Formula, Space group, System, Functional, Average volume per atom [Å^3/atom], observed
Tl3VO4 (thallium(I) orthovanadate), Imm2, -, r2SCAN+rVV10, 18.9, -
InAg6Mg2, I4/mmm, -, r²SCAN, 18.1, -
Fe3Mo3C, Fd-3m, -, r²SCAN, 12.5, -
LaSc2Se4, Cmcm, -, r²SCAN, 24.3, -
Nb14AgO36, Immm, -, r²SCAN, 14.1, -
Sc5GeS5, C2/m, -, r²SCAN, 19.8, -
GaAs (gallium monoarsenide), -, -, r²SCAN, 22.8, volume 22.59 Å³/atom (diffraction)
In5As3S3, Pmm2, -, r2SCAN+rVV10, 28.0, -
ZnRhDy, Pnma, -, r²SCAN, 18.4, -
InY4Te3, Pm-3m, -, r2SCAN+rVV10, 29.1, -
YSrO, C2/m, -, r2SCAN+rVV10, 32.4, -
SrAl2Ge2O8, P-3, -, HSE06, 14.7, -
Ga2Ca3O6, I4/mmm, -, PBEsol, 12.2, -
Hf5Mg3C, P6_3/mcm, no spin, r²SCAN, 19.7, -
CaBaNa, P4/nmm, -, r2SCAN+rVV10, 48.4, -
SrV2O6 (strontium metavanadate), Pnma, -, r²SCAN, 12.5, volume 12.49 Å³/atom (diffraction)
InBiS2, P4/nmm, -, HSE06, 27.1, -
ErTa3O9, P21/m, -, r²SCAN, 12.2, -
MoNb4In3Bi8O28, P1, -, r²SCAN, 14.4, -
IrLaSi, P2_13, -, r²SCAN, 22.0, volume 21.47 Å³/atom (diffraction)
Ir2AlO6, P4_2/mnm, -, r²SCAN, 10.0, -
Sb8Te3, R-3m, -, r2SCAN+D4, 31.8, -
SiS (silicon(II) sulfide), Pnma, no spin, r2SCAN+rVV10, 19.2, -
CrTiO4H, Pmc2_1, -, r2SCAN+U, 9.7, -
AgSc2Se, Cmcm, -, r²SCAN, 20.7, -
GaInSe3, P6_1, -, r2SCAN+rVV10, 26.6, -
(NF4)(BF4) (perfluoroammonium tetrafluoroborate), Pbcm, -, r2SCAN+rVV10, 11.6, -
RhNb9Se20, P-1, -, r2SCAN+rVV10, 22.3, -
Tm3UPt12, P4/mmm, -, r²SCAN, 16.9, -
GaBaGe, P6_3/mmc, -, r²SCAN, 27.9, -
Zr8SbSi7O32, I-4, -, PBE0, 10.1, -
GaSc3N, Pm-3m, -, r²SCAN, 16.7, -